Simulation summary

Task: estimate the PBE result for MnPt3O8 (C2/m).
Answer: volume 11 Å³ per atom

Q: What does PET-MAD-S 1.6 (machine-learned potential) give for HfZr2Ta3N6 (Pmm2) (-0.5% biaxial strain in the (010) plane)?
A: The volume is 11 Å³ per atom.

Q: What does PBEsol give for B$_{2}$Fe$_{4}$MnP (I4/mcm) ((100) biaxial strain, ε = -4.5%)?
A: The volume is 9 Å³ per atom.

Task: estimate the LDA result for CuIInP (I2$_{1}$2$_{1}$2$_{1}$) ((100) biaxial strain, ε = +1.5%).
Answer: volume 26 Å³ per atom

Task: estimate the PET-MAD-S 1.6 (machine-learned potential) result for CsRbI8 (Pc).
Answer: volume 47 Å³ per atom

Q: What does LDA give for S$_{8}$SnTa$_{3}$ (Imm2)?
A: The volume is 19 Å³ per atom.

Task: estimate the SevenNet-l3i5 (machine-learned potential) result for Si$_{4}$TaTi (F222) ((001) biaxial strain, ε = -1.5%).
Answer: volume 14 Å³ per atom

Task: estimate the PBEsol result for MgZn5O6 (C222).
Answer: volume 12 Å³ per atom

Q: What does PBE+D3(BJ) give for Mo$_{2}$S$_{8}$TaW (Imm2) ((010) biaxial strain, ε = +3.6%)?
A: The volume is 19 Å³ per atom.

Q: What does MACE-MPA-0 (machine-learned potential) give for Ge$_{2}$HfTi (Pmma)?
A: The volume is 18 Å³ per atom.

Q: What does PBEsol give for RuCo2Ni2Si10 (I4mm) (-1.5% biaxial strain in the (001) plane)?
A: The volume is 13 Å³ per atom.

Q: What does PBE give for full-Heusler Co$_{2}$MnSi?
A: The volume is 11 Å³ per atom.
Experiment gives it a volume of 11.09 Å³/atom (diffraction).

Q: What does r2SCAN+D3(BJ) give for IInTe (P2$_{1}$/c)?
A: The volume is 37 Å³ per atom.
Measurements on it find a volume of 38.96 Å³/atom (diffraction).

Q: What does PBE give for SiGe (R3m) (-0.5% biaxial strain in the (0001) plane)?
A: The volume is 22 Å³ per atom.

Q: What does MACE-MPA-0 (machine-learned potential) give for HfS$_{4}$Sn (Cmmm)?
A: The volume is 23 Å³ per atom.

Task: estimate the PBE result for CN$_{2}$Ti$_{3}$ (C2/m) (ordered variant in Immm).
Answer: volume 10 Å³ per atom

Q: What does SevenNet-l3i5 (machine-learned potential) give for tungsten ((110) biaxial strain, ε = -1%)?
A: The volume is 16 Å³ per atom.
Experiment gives unstrained W (Im-3m) a volume of 15.85 Å³/atom (298 K, diffraction).

Task: estimate the r2SCAN result for Ge3SiO8 (Cmmm).
Answer: volume 9 Å³ per atom

Q: What does MACE-MPA-0+D3(BJ) (machine-learned potential) give for alpha-bismuth(III) selenide (pressurized to 3 GPa)?
A: The volume is 27 Å³ per atom.
As measured, Bi2Se3 (R-3m) at ambient pressure has a volume of 28.38 Å³/atom (diffraction).

Task: estimate the revTPSS result for SiGe5 (I-4m2).
Answer: volume 23 Å³ per atom

Task: estimate the PBEsol result for Cs$_{2}$PbSe$_{3}$ (C2/m) (pressurized to 3 GPa).
Answer: volume 33 Å³ per atom

Task: estimate the SevenNet-l3i5 (machine-learned potential) result for SrTi2HfO6 (R32).
Answer: volume 12 Å³ per atom

Q: What does MEAM (force field) give for hexagonal close-packed lithium metal?
A: The volume is 21 Å³ per atom.
Measurements on it find a volume of 21.34 Å³/atom (78 K, diffraction).

Q: What does LDA give for LiAuSb (P4/nmm)?
A: The volume is 21 Å³ per atom.